{"formula": "rhombohedral Y2CS", "sg": "R-3m", "xc": "r2SCAN", "density [g/cc]": 4.83, "cohesion energy [eV per atom]": 6.24}
{"formula": "tetragonal Mn2Co5Sb", "sg": "I4_1/amd", "xc": "r2SCAN", "mean atomic volume [Å^3/atom]": 12.6}
{"formula": "α-BeCl2", "sg": "Ibam", "xc": "r²SCAN0", "magnetic moment [Bohr magnetons per atom]": 0.00}
{"formula": "tolbachite (CuCl2)", "case": "bands: r2scan", "xc": "constrained RPA (on r²SCAN's bands without spin)", "Hubbard parameter U of the frontier d bands in the constrained random-phase approximation [eV]": 3.2, "U/W for the frontier d manifold in the constrained random-phase approximation": 3.62, "ion-to-ion electron-transfer cost over the orbitals' spread due to hopping": 3.95}
{"formula": "KPt2S3", "sg": "R-3m", "xc": "PBE", "formation energy [eV per atom]": -0.70}
{"formula": "rhombohedral Mn2HfMoO6", "sg": "R3", "xc": "r²SCAN+U", "density [g/cc]": 6.77}
{"formula": "baryte (BaSO4)", "xc": "r2SCAN", "mean atomic volume [Å^3/atom]": 14.5, "observed": "volume = 14.45 Å³/atom (diffraction)"}
{"formula": "hollandite KMo4O8", "sg": "I4/m", "xc": "r2SCAN", "mean atomic volume [Å^3/atom]": 11.2}
{"formula": "tetragonal BaThO3", "sg": "I4/mcm", "xc": "HSE06", "calculated minimum direct band gap [eV]": 5.07}
{"formula": "monoclinic Fe2OCl4", "sg": "C2/m", "xc": "HSE06", "mean atomic volume [Å^3/atom]": 26.8}
{"formula": "LuBeSi", "sg": "P63/mmc", "xc": "r2SCAN", "formation energy [eV per atom]": -0.66}
{"formula": "tetragonal CuAlO2", "sg": "I-4m2", "xc": "r2SCAN", "formation energy [eV per atom]": -2.13}
{"formula": "calcite-type CrBO3", "xc": "PBE0", "DFT-PBE0 energy gap Eg [eV]": 5.03}
{"formula": "Y6NiI10", "sg": "P-1", "xc": "r²SCAN+rVV10", "mean atomic volume [Å^3/atom]": 36.2, "observed": "volume = 36.06 Å³/atom (293 K, diffraction)"}
{"formula": "monoclinic Na4PtCrSe4", "sg": "P2_1", "xc": "PBE", "magnetic moment [Bohr magnetons per atom]": 0.00}
{"formula": "orthorhombic NaBiCu2O4", "sg": "Fmm2", "case": "double counting: following, kelvin: 600", "xc": "PBEsol+DMFT at 600 K", "magnetic-ion contribution to the states at the poorer edge of the DMFT gap (0 if there is no gap or a wide band sets it) [%]": 61}